{"formula": "CaO", "case": "+3% biaxial strain in the (001) plane", "xc": "GGA-PBE", "remark": "without LO-TO splitting", "highest-frequency Γ mode without LO–TO splitting [cm^-1]": 301, "measured": "unstrained CaO (Fm-3m): highest zone-centre phonon = 295 cm⁻¹ (infrared dielectric response)"}
{"formula": "Fe3Al", "sg": "Fm-3m", "xc": "r²SCAN", "remark": "doubtful; without LO-TO splitting", "highest-frequency Γ mode without LO–TO splitting [cm^-1]": 357}
{"formula": "tetragonal Sc3InAl2N6", "sg": "P4mm, no. 99", "xc": "PET-MAD-S 1.6 (machine-learned potential)", "remark": "without LO-TO splitting", "highest-frequency Γ mode without LO–TO splitting [cm^-1]": 814}
{"formula": "cubic Mg2Pb", "sg": "Fm-3m, no. 225", "xc": "PET-OMat-S (machine-learned potential)", "remark": "without LO-TO splitting", "highest-frequency Γ mode without LO–TO splitting [cm^-1]": 194}